Simulation summary

At the PET-OMat-S (machine-learned potential) level, cubic YFeNi4 in F-43m shows a speed of sound (longitudinal, polycrystalline) of 5.019 km/s, a transverse wave speed c_T in a polycrystalline solid of 2.402 km/s and a Θ_D (elastic) of 337.4 K.

According to r²SCAN, orthorhombic Fe2Ru5Si in Pbam (remark: not the ground state) has a speed of sound (longitudinal, polycrystalline) of 6.470 km/s, a transverse wave speed c_T in a polycrystalline solid of 3.487 km/s and a Θ_D (elastic) of 493.4 K.

At the SevenNet-0 (machine-learned potential) level, cubic NbNi7 in Fm-3m shows a speed of sound (longitudinal, polycrystalline) of 5.795 km/s, a transverse wave speed c_T in a polycrystalline solid of 2.685 km/s and a Θ_D (elastic) of 396.8 K.

According to PET-OMat-S (machine-learned potential), cubic Nb2MoNi in Fm-3m has a speed of sound (longitudinal, polycrystalline) of 5.300 km/s, a transverse wave speed c_T in a polycrystalline solid of 2.377 km/s and a Θ_D (elastic) of 317.5 K.

According to GGA-PBEsol, TaRh in P21/m has a speed of sound (longitudinal, polycrystalline) of 4.896 km/s, a transverse wave speed c_T in a polycrystalline solid of 2.367 km/s and a Θ_D (elastic) of 317.4 K.

According to GGA-PBEsol, monoclinic SrCr2O5 in P21/m (keeping the SrV2O5 lattice) has a speed of sound (longitudinal, polycrystalline) of 5.217 km/s, a transverse wave speed c_T in a polycrystalline solid of 2.975 km/s and a Θ_D (elastic) of 418.5 K.

At the PET-OMat-S (machine-learned potential) level, cubic InV4NiSe8 in F-43m shows a speed of sound (longitudinal, polycrystalline) of 3.924 km/s, a transverse wave speed c_T in a polycrystalline solid of 2.095 km/s and a Θ_D (elastic) of 251.7 K.

Experiment gives CdO (Fm-3m) a Debye temperature of 415 K (cubic). According to SevenNet-l3i5 (machine-learned potential), CdO in Fm-3m has a speed of sound (longitudinal, polycrystalline) of 4.858 km/s, a transverse wave speed c_T in a polycrystalline solid of 2.328 km/s and a Θ_D (elastic) of 325.7 K.

According to PET-OMat-S (machine-learned potential), cubic RhGa2 in Fm-3m (keeping the RhSn2 lattice) has a speed of sound (longitudinal, polycrystalline) of 2.848 km/s, a transverse wave speed c_T in a polycrystalline solid of 1.913 km/s and a Θ_D (elastic) of 222.2 K.

At the PET-OMat-S (machine-learned potential) level, cubic TiTcNiAl in F-43m (keeping the TiTcPtAl lattice) shows a speed of sound (longitudinal, polycrystalline) of 5.841 km/s, a transverse wave speed c_T in a polycrystalline solid of 3.272 km/s and a Θ_D (elastic) of 443.4 K.

According to MACE-MPA-0 (machine-learned potential), W2CrMn in Fm-3m (on the lattice of V2CrMn) has a speed of sound (longitudinal, polycrystalline) of 6.511 km/s, a transverse wave speed c_T in a polycrystalline solid of 2.909 km/s and a Θ_D (elastic) of 424.4 K.

At the PET-OMat-S (machine-learned potential) level, Al2Si2O7 in Fd-3m shows a speed of sound (longitudinal, polycrystalline) of 9.678 km/s, a transverse wave speed c_T in a polycrystalline solid of 4.683 km/s and a Θ_D (elastic) of 767.2 K.

According to GGA-PBEsol, monoclinic MnCrB8 in P2/m has a speed of sound (longitudinal, polycrystalline) of 11.87 km/s, a transverse wave speed c_T in a polycrystalline solid of 7.629 km/s and a Θ_D (elastic) of 1294 K.

According to PET-OMat-S (machine-learned potential), cubic Ca3ZnO in Pm-3m has a speed of sound (longitudinal, polycrystalline) of 5.075 km/s, a transverse wave speed c_T in a polycrystalline solid of 2.782 km/s and a Θ_D (elastic) of 325.9 K.

At the SevenNet-l3i5 (machine-learned potential) level, cubic ZrPd7 in Fm-3m (3 GPa) shows a speed of sound (longitudinal, polycrystalline) of 5.034 km/s, a transverse wave speed c_T in a polycrystalline solid of 2.336 km/s and a Θ_D (elastic) of 312.4 K.

At the PET-OMat-S (machine-learned potential) level, cubic Nb3W5 in Im-3m shows a speed of sound (longitudinal, polycrystalline) of 4.912 km/s, a transverse wave speed c_T in a polycrystalline solid of 2.368 km/s and a Θ_D (elastic) of 309.1 K.

At the SevenNet-l3i5 (machine-learned potential) level, La2Zr2Se7 in Fd-3m shows a speed of sound (longitudinal, polycrystalline) of 4.270 km/s, a transverse wave speed c_T in a polycrystalline solid of 2.043 km/s and a Θ_D (elastic) of 222.7 K.

According to LDA, tetragonal HfCrIr6 in P4/mmm has a speed of sound (longitudinal, polycrystalline) of 5.512 km/s, a transverse wave speed c_T in a polycrystalline solid of 3.182 km/s and a Θ_D (elastic) of 435.9 K.

According to PET-OMat-S (machine-learned potential), cubic W3Pt in Pm-3n (keeping the V3Pt lattice) has a speed of sound (longitudinal, polycrystalline) of 5.660 km/s, a transverse wave speed c_T in a polycrystalline solid of 2.481 km/s and a Θ_D (elastic) of 346.7 K.

At the GGA-PBEsol level, tetragonal TiFePd2 in I4/mmm shows a speed of sound (longitudinal, polycrystalline) of 5.720 km/s, a transverse wave speed c_T in a polycrystalline solid of 3.072 km/s and a Θ_D (elastic) of 425.2 K.

According to PET-OMAD-S (machine-learned potential), B2 PdAl in Pm-3m (on the lattice of PdGa) has a speed of sound (longitudinal, polycrystalline) of 5.175 km/s, a transverse wave speed c_T in a polycrystalline solid of 2.544 km/s and a Θ_D (elastic) of 349.9 K.

At the PET-OMat-S (machine-learned potential) level, cubic V3Cr5 in Im-3m shows a speed of sound (longitudinal, polycrystalline) of 6.469 km/s, a transverse wave speed c_T in a polycrystalline solid of 2.957 km/s and a Θ_D (elastic) of 431.7 K.

Measurements on unstrained Ti2O3 (R-3c) find a Debye temperature of 674 K (calorimetric, specific heat). Measurements on unstrained Ti2O3 (α-Al2O3 type, R-3c) find a longitudinal speed of sound of 8.523 km/s (300 K, Hill average of single-crystal constants, ultrasonic pulse) and a transverse speed of sound of 4.543 km/s (296 K, Hill average of single-crystal constants, ultrasonic pulse). According to MACE-MPA-0 (machine-learned potential), cubic titanium sesquioxide in Ia-3 (keeping the Mn2O3 lattice) has a speed of sound (longitudinal, polycrystalline) of 6.592 km/s, a transverse wave speed c_T in a polycrystalline solid of 3.121 km/s and a Θ_D (elastic) of 467.4 K.

At the MACE-MPA-0 (machine-learned potential) level, cubic BaCuZn3 in Pm-3m shows a speed of sound (longitudinal, polycrystalline) of 3.406 km/s, a transverse wave speed c_T in a polycrystalline solid of 1.879 km/s and a Θ_D (elastic) of 219.0 K.

At the GGA-PBEsol level, Sc3Hf2TaCo6 in Cmmm shows a speed of sound (longitudinal, polycrystalline) of 4.778 km/s, a transverse wave speed c_T in a polycrystalline solid of 2.464 km/s and a Θ_D (elastic) of 334.5 K.

According to PET-OMat-S (machine-learned potential), cubic MnFeRhGe in F-43m has a speed of sound (longitudinal, polycrystalline) of 5.439 km/s, a transverse wave speed c_T in a polycrystalline solid of 2.796 km/s and a Θ_D (elastic) of 398.5 K.

At the GGA-PBEsol level, Y2CoRu2 in Immm shows a speed of sound (longitudinal, polycrystalline) of 4.836 km/s, a transverse wave speed c_T in a polycrystalline solid of 2.254 km/s and a Θ_D (elastic) of 284.6 K.

At the PET-MAD-S 1.6 (machine-learned potential) level, cubic Ba2Au6In in Fm-3m shows a speed of sound (longitudinal, polycrystalline) of 2.798 km/s, a transverse wave speed c_T in a polycrystalline solid of 1.240 km/s and a Θ_D (elastic) of 142.2 K.

According to PET-OMat-S (machine-learned potential), cubic LiAu4Sn in F-43m has a speed of sound (longitudinal, polycrystalline) of 2.983 km/s, a transverse wave speed c_T in a polycrystalline solid of 1.145 km/s and a Θ_D (elastic) of 141.8 K.

At the GGA-PBEsol level, Fe3PdPtNi7 in Pmmm shows a speed of sound (longitudinal, polycrystalline) of 5.842 km/s, a transverse wave speed c_T in a polycrystalline solid of 3.127 km/s and a Θ_D (elastic) of 460.7 K.

Experiment gives Al2Cu (I4/mcm) a Debye temperature of 402 K (single crystal, from elastic constants, pulse-echo-overlap elastic constants at 4.2 K). At the GGA-PBEsol level, tetragonal Al2Cu in I4/mmm shows a speed of sound (longitudinal, polycrystalline) of 5.418 km/s, a transverse wave speed c_T in a polycrystalline solid of 2.188 km/s and a Θ_D (elastic) of 304.1 K.

According to LDA, rhombohedral ordered YTe0.5S0.5 in R3m has a speed of sound (longitudinal, polycrystalline) of 5.205 km/s, a transverse wave speed c_T in a polycrystalline solid of 2.998 km/s and a Θ_D (elastic) of 346.9 K.